## BaAl2TeBr6 in P1
r2SCAN+rVV10 results
static εr: 5.5

## NaAlSiSe4 in I222
r2SCAN+rVV10 results
static εr: 9.6

## Ca2V2O7 in C2/m
DFT-r2SCAN results
static εr: 8.9

## KHCO3 in P1
DFT-r2SCAN results
static εr: 4.9

## SrCaIBr3 in P21
r2SCAN+rVV10 results
static εr: 8.5

## tetragonal leucite (KAlSi2O6)
r2SCAN+rVV10 results
static εr: 6.3
experimental value: static permittivity = 7.13 (leucite, at radio frequency)

## Tl2CdSe2 in I-42d
r2SCAN+rVV10 results
static εr: 31.5

## CdSiP2 in Pna21
DFT-r2SCAN results
static εr: 12.0

## CsZnAlF6 in Imma
DFT-r2SCAN results
static εr: 8.0

## AgC4N3 in Ima2
r2SCAN+D4 results
static εr: 5.8

## SrZn(SCN)4 in C2
DFT-r2SCAN results
static εr: 5.6

## Sc2Se3 in R-3
DFT-PBEsol results
static εr: 23.9

## PbHfO3 in R3c
DFT-r2SCAN results
static εr: 65.0
experimental value: PbHfO3 (Pbam): static permittivity = 120 (powder, dielectric measurement at room temperature)

## Ca5As6P2 in C2/m
DFT-r2SCAN results
static εr: 16.3

## BaScO2F in P4/mmm
DFT-r2SCAN results
static εr: 60.3

## LiCaYN2 in P3m1
r2SCAN+rVV10 results
static εr: 15.1

## ZnCN2 in R3m
DFT-HSE06 results
static εr: 7.0

## TiO(C4O4) in P4
r2SCAN+rVV10 results
static εr: 14.9

## KAg2As in P4/nmm
DFT-r2SCAN results
static εr: 10.2

## TlGaSn2Se6 in P1
r2SCAN+rVV10 results
static εr: 16.9

## Li3VO4 in P-43m
DFT-r2SCAN results
static εr: 6.4
experimental value: Li3VO4 (Pmn21): static permittivity = 6.65 (powder, microwave dielectric measurement)

## LiNO3 in R-3c
r2SCAN+rVV10 results
static εr: 6.4

## LaPa3O9 in P3m1
DFT-r2SCAN results
static εr: 24.6

## TlLuSe2 in R-3m
r2SCAN+rVV10 results
static εr: 21.3

## BaF2 in P-62m
DFT-r2SCAN results
static εr: 11.3
experimental value: BaF2 (fluorite, Fm-3m): static permittivity = 7.33

## Nb2Mo2O11 in C2
r2SCAN+rVV10 results
static εr: 26.1

## Na2TaSbO6 in P21/m
DFT-r2SCAN results
static εr: 29.0

## HgMoO4 in C2/c
r2SCAN+rVV10 results
static εr: 12.1

## eitelite Na2Mg(CO3)2
DFT-r2SCAN results
static εr: 6.7

## LiBaTeF in P4/nmm
r2SCAN+rVV10 results
static εr: 10.0

## TlLuW2O8 in P-3m1
DFT-r2SCAN results
static εr: 10.9

## SnBrF in Cmce
r2SCAN+rVV10 results
static εr: 17.6